| Crystal | Space group | Case | observed | Method | Result |
|---|---|---|---|---|---|
| ordered ZrSe$_{0.75}$S$_{0.25}$ | C2 | - | - | PBEsol | bulk modulus 138 GPa |
| WSe$_{2}$ (tungsten diselenide) | P-6m2 | P = 1.5 GPa | WSe2 (P63/mmc) at ambient pressure: volume = 20.26 Å³/atom (diffraction) | GFN1-xTB (tight binding) | volume 18.9 Å³/atom |
| Y$_{4}$N$_{2}$STe$_{2}$ | C2/m | uniaxial strain ∥ [001]: +1.6%, transverse dimensions constant | - | PBEsol | energy relative to the unstrained cell 1.140 meV/atom; uniaxial stress, positive in tension 1.120 GPa |
| C$_{4}$MnNTe$_{5}$ | C2/c | - | - | rVV10 | net magnetic moment 0.11 μB/atom |
| CSe$_{2}$ (carbon diselenide) | P4$_{2}$/mnm | P = 3 GPa | - | DD-RSH-CAM | calculated band gap 2.60 eV |
| Ru-Ir-Co-Ni compound Ru$_{2}$IrCo$_{3}$Ni$_{2}$ | Pmmm | (001)-plane biaxial strain: -0.75% | - | OFR2 | density of states within about 0.2 eV of the Fermi level 1.078 states/eV per atom; spin polarisation near the Fermi level -6.31 %; largest spin moment on one atom 1.669 μB |
| AsGaCl$_{6}$ | R-3 | - | - | SevenNet-0 (machine-learned potential) | volume 25.0 Å³/atom |
| C$_{3}$H$_{6}$N$_{10}$O$_{3}$ | P1 | - | - | r2SCAN+D3(BJ) | hole mass (harmonic mean over directions) 1.895 m_e |
| Ca-Pd-Sn compound CaPdSn$_{6}$ | P4/mmm | - | - | PET-OMAD-S (machine-learned potential) | elastic constant C11 65.43 GPa; elastic constant C12 44.94 GPa; elastic constant C13 42.14 GPa; elastic constant C33 81.90 GPa; elastic constant C44 -11.11 GPa |
| V-Au compound VAu$_{2}$ | Cmcm | (001)-plane biaxial strain: -1% | - | r2SCAN | density of states within about 0.4 eV of the Fermi level 0.615 states/eV per atom; largest spin moment on one atom 2.126 μB |
| Ir-In compound Ir$_{7}$In | Fm-3m | - | - | PBEsol | lowest optical phonon at the zone centre (negative if imaginary) 83.45 cm⁻¹ |
| MgAg$_{2}$GeS$_{4}$ | I-42m | - | - | AM05 | volume 22.1 Å³/atom |